Calculated properties

* Na2Au in No. 140: PBEsol cell volume per atom 25 Å³/atom [measured: volume 25.31 Å³/atom (diffraction)]
* PdNiSn2 in Pmc21, -1.5% uniaxial strain along [010]: PET-OMat-S (machine-learned potential) cell volume per atom 18 Å³/atom
* SiGeC2 in No. 187, -2.25% biaxial strain in the (10-10) plane: rev-vdW-DF2 cell volume per atom 15 Å³/atom
* LiAu2PbSn2 in No. 160: PBEsol cell volume per atom 24 Å³/atom
* Al3BN4 in No. 6, at 8 GPa: PET-OMat-S+D3(BJ) (machine-learned potential) cell volume per atom 9 Å³/atom
* cadmium selenite in No. 62: PBE cell volume per atom 15 Å³/atom [measured: volume 13.43 Å³/atom (298 K, diffraction)]
* Al2PSb in No. 115: PBEsol cell volume per atom 25 Å³/atom
* Hf4AuCuAl6 in No. 12: PBEsol cell volume per atom 17 Å³/atom
* alpha-gallium nitride, +2% biaxial strain in the (0001) plane: PBEsol cell volume per atom 12 Å³/atom [measured: unstrained GaN (P63mc): volume 11.52 Å³/atom (diffraction)]
* BaSrZr2O6 in No. 121: rigid-ion Morse (force field) cell volume per atom 15 Å³/atom
* Sn5Ge2Si5 in No. 156: PBE cell volume per atom 28 Å³/atom
* Li3Al2Bi2 in C2/m: PET-MAD-S 1.6 (machine-learned potential) cell volume per atom 24 Å³/atom